Computed values

crystal	symmetry	experimental value	functional	remark	formation energy [eV per atom]
Pb9Si2C5	#6	-	DFT (PBEsol)	-	0.79
indium bismuthide (InBi)	#59	-	DFT (PBEsol)	-	0.01
lead tin chloride PbSnCl6	#51	-	rVV10	-	-0.95
In2AlPSb2	#44	-	DFT (PBEsol)	-	-0.12
SnReS4	P3m1	-	SevenNet-0 (machine-learned potential)	doubtful: it includes the strain energy of another functional's geometry	-0.29
rhodium dioxide (RhO2)	#141	RhO2 (P42/mnm): formation enthalpy -245 kJ/mol (extrapolated from measurements at 850 to 1,050 K, at 298 K, from a solid-state electrochemical cell's emf)	DFT (r2SCAN)	doubtful: it includes the strain energy of another functional's geometry	-0.76
barium zirconium titanium oxide Ba2ZrTiO6	#225	-	DFT (PBE)	-	-3.22
barium strontium hafnium oxide BaSr2Hf3O9	#123	-	optB88-vdW	doubtful: it includes the strain energy of another functional's geometry	-3.76